Formula & Symmetry & System & Method & Remark & Result & experiment \\
\hline
trigonal Pu$_2$TaRh$_9$ & P$\bar{3}$m1, no. 164 & - & mBEEF & - & calculated band gap 0.00 eV & - \\
Ti3SiO & Cmcm & Ge substituting for Si, 1 in 6 & DFT (PBEsol) & - & density of states within about 0.4 eV of the Fermi level 0.546 states/eV per atom & - \\
T′-La$_2$CuO$_4$ & - & Na substituting for La (NaLa), on 1 of 10 sublattice sites & PBEsol+DMFT & - & largest lasting moment of a d shell in the paramagnet 0.018 μB; largest instantaneous moment of a d shell 0.422 μB & - \\
rhombohedral Ag$_2$Cr$_3$TaS$_8$ & R$\bar{3}$m, no. 166 & neutral Ag-on-S antisite defect (AgS) (next to 1 Ag, 2 Cr and 1 Ta), simulation box of 28 atoms & AM05 & - & density of states within about 0.4 eV of the Fermi level 0.262 states/eV per atom; spin polarisation near the Fermi level 3.30 %; net spin moment of the cell 16.89 μB; largest spin moment on one atom 2.835 μB & - \\
monoclinic Y$_6$PtTe$_3$S$_2$ & C2/m, no. 12 & Se substituting for Te (SeTe) (site 1 of 2), on 1 of 12 sublattice sites & HSE03 & - & density of states within about 0.4 eV of the Fermi level 0.370 states/eV per atom & - \\
trigonal MnS$_2$ & P$\bar{3}$m1, no. 164 & two-dimensional (2D) nanosheet, 2 layers thick & rVV10 & - & work function 5.91 eV & - \\
cubic AgCuSn & F$\bar{4}$3m, no. 216 & - & PET-MAD-S 1.6 (machine-learned potential) & - & volume 19.2 Å³ per atom & - \\
tetragonal PtAuSn$_4$ & P4/mmm, no. 123 & (101) slab, film thickness 3.8 Å & DFT (r2SCAN) & doubtful & density of states within about 0.2 eV of the Fermi level 0.584 states/eV per atom & - \\
orthorhombic ScPdCu & Cmcm, no. 63 & - & r2SCAN+D3(BJ)-ATM & - & density of states within about 0.2 eV of the Fermi level 0.675 states/eV per atom & - \\
monoclinic Hf$_2$S$_3$Te & Pm, no. 6 & two-dimensional (2D) nanosheet, 2 layers thick & rVV10 & doubtful & work function 5.06 eV & - \\
NbCoB2 & Pnma & (010) surface, 4.7 Å film & DFT (PBEsol) & - & surface energy 3.60 J/m² & - \\
orthorhombic SrMg$_2$Rh & Cmcm, no. 63 & (001) slab, film thickness 12.0 Å & r2SCAN+SOC & - & density of states within about 0.2 eV of the Fermi level 0.422 states/eV per atom & - \\
trigonal Ta$_4$W$_2$Mo$_3$ & P$\bar{3}$m1, no. 164 & Hf substituting for Ta (HfTa) (next to 7 Mo, 4 Ta and 3 W), 6.25% Hf-doped & r2SCAN+SOC & - & density of states within about 0.4 eV of the Fermi level 0.644 states/eV per atom & - \\
hexagonal LaZnSi & P6$_3$/mmc, no. 194 & neutral Zn interstitial ($\mathrm{Zn_{i}}$), simulation box of 24 atoms & hybrid DFT (HSE06) & - & density of states within about 0.4 eV of the Fermi level 0.344 states/eV per atom & - \\
tetragonal Ti$_3$ZnAl$_2$ & P4/mmm, no. 123 & - & DFT-LDA & doubtful: it includes the strain energy of another functional's geometry & energy of formation -0.36 eV per atom & - \\
tetragonal Ta$_2$NbMo$_5$ & I4/mmm, no. 139 & (100) slab, film thickness 9.0 Å & DFT (r2SCAN) & - & mean distance to the nearest neighbour 2.692 Å; distance between the film's outermost nuclei 6.786 Å; shortest distance between two atoms 2.625 Å & - \\
monoclinic La$_5$P$_4$Sb & C2/m, no. 12 & - & BLYP & - & density of states within about 0.4 eV of the Fermi level 0.188 states/eV per atom & - \\
orthorhombic PdAgO$_3$ & Cmmm, no. 65 & S substituting for O (SO) (3-fold site), on 1 of 18 sublattice sites & DFT (PBEsol) & - & density of states within about 0.4 eV of the Fermi level 0.391 states/eV per atom & - \\
orthorhombic NiSn$_2$ & Pnma, no. 62 & (100) slab, film thickness 10.1 Å & DFT (r2SCAN) & - & calculated band gap 0.00 eV & - \\
orthorhombic In$_2$PAs & Pmm2, no. 25 & neutral In vacancy (VIn) (site 2 of 5), 32-site supercell, all Δμ = 0 relative to the elemental phases & optB88-vdW & doubtful: it includes the strain energy of another functional's geometry & defect formation energy 3.62 eV & - \\
NbNi3 & R-3m & - & DFT (PBEsol) & - & energy of formation -0.29 eV per atom & NbNi3 (Pmmn): formation enthalpy -130 kJ/mol (give or take 0.049, by calorimetry) \\
orthorhombic Ni$_4$Al & Imma, no. 74 & (001) slab, film thickness 5.9 Å & MACE-MPA-0 (machine-learned potential) & - & surface energy 2.45 J/m² & - \\
orthorhombic PdSi$_2$P$_3$ & Imm2, no. 44 & C substituting for P (CP) (next to 2 Pd and 2 Si), on 1 of 15 sublattice sites & DFT (PBEsol) & doubtful: the average over energy may be far from the value at the Fermi level itself, and can even change the other way & density of states within about 0.4 eV of the Fermi level 0.214 states/eV per atom & - \\
InGaSe2 & P3m1 & neutral Ga vacancy (site 2 of 2), 32-atom cell & r2SCAN+D3(BJ) & - & mean outward shift of the defect site's first shell of neighbours -0.531 Å; largest shift of a host atom 1.128 Å & - \\
Sc3Cu2Al & P4/mmm & - & DFT (PBEsol) & - & energy of formation -0.34 eV per atom & - \\
tetragonal AgNi$_5$Te$_8$ & I$\bar{4}$m2, no. 119 & neutral Ni vacancy (VNi) (4-fold site), simulation box of 28 atoms & DFT (r2SCAN) & - & density of states within about 0.4 eV of the Fermi level 0.594 states/eV per atom & - \\
D022 NbAl$_3$ & - & Re substituting for Nb (ReNb), on 1 of 9 sublattice sites & rMS-RPBEl & doubtful: it includes the strain energy of another functional's geometry & substitution energy 1.49 eV & - \\
tetragonal Rb$_2$OsO$_4$ & I$\bar{4}$2m, no. 121 & - & DFT (PBEsol) & - & mean electron mass 2.94 electron masses & - \\
Sn2STe & Pmc21 & - & DFT (r2SCAN) & - & lattice constant a 4.174 Å; lattice constant b 4.876 Å; lattice constant c 11.79 Å & - \\
Ca3La6B2CSn3 & C2/m & - & DFT (r2SCAN) & - & density of states within about 0.4 eV of the Fermi level 0.448 states/eV per atom; energy of mixing from CaLa2CSn and CaLa2BSn in the P4/mmm structure 4.199 meV/atom & - \\
tetragonal Sc$_8$BiSb$_5$ & I$\bar{4}$, no. 82 & Sn substituting for Sb (SnSb) (site 1 of 2), on 1 of 10 sublattice sites & AM05 & - & density of states within about 0.4 eV of the Fermi level 0.960 states/eV per atom & - \\
cubic Sr$_2$NiSbO$_6$ & Fm$\bar{3}$m, no. 225 & - & optB88-vdW & - & energy of formation -2.15 eV per atom & - \\